crystal, space group, case, functional, remark, theoretical E_gap [eV], expt.
Ga7AlS8, "P3m1, #156", -, DD-RSH-CAM, -, 2.54, -
CaLaNO, "R3m, #160", in the SrLaNO lattice, DD-RSH-CAM, -, 3.73, -
LiBeSb, F-43m, -, DFT (LDA), -, 0.68, -
RbPN2, Fd-3m, -, DD-PBE0, -, 4.96, -
HfSiC2, "P3m1, #156", -, DFT-PBEsol, -, 1.20, -
NbRu5Al4, P4/mmm, -, revTPSS, -, 0.00, -
GaBP2, "P3m1, #156", "+3% (0001) biaxial strain, out-of-plane dimension fixed", DFT-HSE06, -, 1.02, -
Zr3MoSi2Ge2, "Pmm2, #25", -, DFT-HSE06, -, 0.00, -
alpha-PtO2, "P-3m1, #164", -, DD-r²SCANH, -, 2.76, "PtO2 (P-3m1): band gap 1.8 eV (nanostructure, quoted from Jin et al.)"
CuAl2AsS2, "I-4m2, #119", in the CuAl2AsSe2 lattice, DFT-HSE06, -, 1.77, -
MgIn2Se4, "P-42m, #111", -, HISS, -, 2.40, -
SiCl3, R-3, at 8 GPa, HSE06+D3, -, 5.79, -
ZrTiSn2S2Se6, "Cm, #8", -, GW (G₀W₀@r²SCAN), doubtful, 1.03, -
AlB2N3, "Cmc21, #36", -, vdW-DF-C09, -, 4.33, -
Cu2GeSTe2, "Imm2, #44", -, vdW-DF-cx, -, 0.00, -
Ba2SrCaS4, "Cmmm, #65", -, RS-DDH, -, 3.76, -
Pb2HgSn3Se6, C2/m, -2% uniaxial strain along [010], revTPSS, doubtful: the gap is so narrow that the bands may be crossed or inverted, 0.08, -
NaBC, "P63/mmc, #194", (0001) plane strained biaxially by -3%, DFT-PBEsol, -, 0.32, -
CaLaPt2Zn2, "P-3m1, #164", -, DFT-HSE06, -, 0.00, -
Zr3SiO, "Cmcm, #63", -, DFT-HSE06, -, 0.00, -
HfZr3Ni2, "P4mm, #99", -, DFT-r2SCAN, -, 0.00, -
LuAlCO, "P63mc, #186", in the ScAlCO lattice, DFT-HSE06, -, 2.18, -
Mo3S4SeTe, "Cm, #8", -, GFN1-xTB (tight binding), doubtful: it relaxed to a cell whose proportions differ from the given one's by over 8%, 1.10, -
MgCdZnO3, "P-3m1, #164", uniaxial [0001] strain of -3%, PBEsol+U, -, 1.25, -